vdW-DF2 predicts that B4La3S12Y in Pm (remark: doubtful: it includes the strain energy of another functional's geometry) has a formation energy of -1.39 eV per atom.
HSE06 hybrid DFT gives VWCr2 intermetallic in Fm-3m a calculated band gap of 0.00 eV.
DFT (PBEsol) gives Rb2NaLiS2 (rubidium sodium lithium sulfide) in P-4m2 a formation energy of -1.14 eV per atom.
evGW0@r²SCAN predicts that MgC2 (magnesium carbide) in P42/mnm has a calculated smallest direct gap of 5.147 eV.
PET-OMAD-S (machine-learned potential) predicts that GaAl5P6 (gallium aluminum phosphide) in C222 has a shear modulus (Hill average) of 43.15 GPa, a Young's modulus (Hill average) of 110.1 GPa, a Poisson's ratio (Hill average) of 0.276, a Vickers hardness (empirical estimate) of 6.515 GPa, a longitudinal speed of sound in a polycrystal of 7.262 km/s and a transverse speed of sound in a polycrystal of 4.037 km/s.
DFT (PBEsol) gives fluorite-type CoSi2 in Fm-3m (+3% biaxial strain in the (110) plane) a density of states within about 0.2 eV of the Fermi level of 0.363 states/eV per atom, a mean Fermi velocity of 6.949 10⁵ m/s, a Drude plasma energy (mean over directions) of 6.215 eV, a resistivity times mean free path, ρλ (mean over directions) of 9.496 10⁻¹⁶ Ω m², an energy relative to the unstrained cell of 19.61 meV/atom and a mean in-plane stress, positive in tension of 7.330 GPa. In experiments on unstrained CoSi2 (Fm-3m), the plasma energy is 5.8 eV (optical).
r2SCAN meta-GGA gives ScPt2Zn intermetallic in I4/mmm (-2.25% uniaxial strain along [100]) a density of states within about 0.2 eV of the Fermi level of 0.281 states/eV per atom, a mean Fermi velocity of 7.729 10⁵ m/s, an energy relative to the unstrained cell of 3.409 meV/atom and a uniaxial stress, positive in tension of -2.855 GPa.
DD-r²SCANH+SOC gives Cs4TlBr5 (cesium thallium bromide) in I4 (+1% biaxial strain in the (001) plane) a calculated smallest direct gap of 6.098 eV.
DFT (PBEsol) predicts that La2PtPdP2 (lanthanum platinum palladium phosphide) in P-6m2 has a density of states within about 0.2 eV of the Fermi level of 0.361 states/eV per atom.
HSE06 hybrid DFT predicts that MgCdO2 in R3m (+2.4% biaxial strain in the (0001) plane) has a calculated smallest direct gap of 2.176 eV.
WC gives SrPt3P in I4mm a calculated band gap of 0.00 eV. In experiments on SrPt3P (P4/nmm), the band gap is 0 eV (a metal, no gap).
MS-B86bl predicts that TiNbWN3 in P-6 has a formation energy of -0.95 eV per atom.
DFT (PBEsol) gives Li3RhO4 in Cmmm a volume of 8.7 Å³ per atom.
DFT-LDA gives AlGa3NP3 in Pmm2 a volume of 17.3 Å³ per atom.
HSE06 hybrid DFT gives Ag2SnSeSTe in Cc a volume of 28.8 Å³ per atom.
rSCAN predicts that In2S3Sb2Se2Te in Pm (remark: doubtful: it includes the strain energy of another functional's geometry) has an energy of mixing from InSbS2Se and InSbTe2Se in the P21/m structure of 43.15 meV/atom.
DFT (PBEsol) gives CaO2 (calcium oxide) in Cmcm a lowest optical phonon at the zone centre (negative if imaginary) of 27.78 cm⁻¹.
DFT (PBEsol) predicts that AgLi2PS3Se in Cm has a formation energy of -0.66 eV per atom.
DFT (PBEsol) predicts that Ba2NSbZn in P4/mmm has a volume of 27.4 Å³ per atom.
LDA (VWN) predicts that GeP2 in Pa-3 has a density of states within about 0.4 eV of the Fermi level of 0.275 states/eV per atom.
r²SCAN+D3(BJ)-ATM gives AgLaOSe in P4/nmm (-1% uniaxial strain along [001]) a calculated band gap of 1.71 eV.
DFT-LDA gives NaNbO2 (sodium niobium oxide) in P63/mmc a volume of 10.6 Å³ per atom. As measured, it has a volume of 11.01 Å³/atom (diffraction).
SevenNet-0 (machine-learned potential) gives CdHg4SSeTe3 in Cm a shear modulus (Hill average) of 8.61 GPa, a Young's modulus (Hill average) of 23.84 GPa, a highest zone-centre vibration of the computed cell of 209.1 cm⁻¹, an energy of mixing from Cd5SSeTe3 and Hg5SSeTe3 in the Cm structure of -8.319 meV/atom, a Poisson's ratio (Hill average) of 0.384 and a longitudinal speed of sound in a polycrystal of 2.558 km/s.
r2SCAN meta-GGA predicts that Mg2SeTe in R3m (-2.4% biaxial strain in the (0001) plane) (remark: without LO-TO splitting) has a highest zone-center phonon frequency of 315 cm⁻¹.